Computed values

CsCl-type LiAg (Pm-3m) / DFT-r2SCAN / volume 15.5 A^3/atom; vs measured: volume 15.90 Å³/atom (diffraction)
RuTaCN (P3m1) / DFT-PBEsol / θD from elastic constants 464.7 K